Mn2Co3Pt7 (P-3m1) | r2SCAN meta-GGA | shear modulus 75 GPa | Young's modulus (Y) 200 GPa
CsTa8B2Te8 (P422) | r2SCAN meta-GGA | Wulff shape flatness 1
ditantalum silicide (Ta2Si) (I4/mcm) | r2SCAN meta-GGA | ρ_calc 13.48 g/cm^3 | E_hull (compound itself excluded from the hull) -4 meV/atom | atomisation energy per atom 7.47 eV per atom | D(E_F) 0.47 per eV per atom; vs experimental value: density 13.5 g/cm³ (C16, calculated from lattice constants)
scheelite-type strontium molybdate (I41/a) | r2SCAN+U | volume 15 Å³/atom; vs experimental value: volume 14.64 Å³/atom (298 K, diffraction)
ZnUO4 (P21/c) | r2SCAN meta-GGA | r2SCAN high-frequency relative permittivity 4.97
NbWC (01-11) surface (P3m1) | r2SCAN meta-GGA | specific surface energy 2.3 J/m2
Tc3RuO (0001) surface (P-3m1) | r2SCAN meta-GGA | specific surface energy 0.0 J/m2
TiW4C5 (P63/mmc) | r2SCAN meta-GGA | shear modulus 274 GPa | Young's modulus (Y) 660 GPa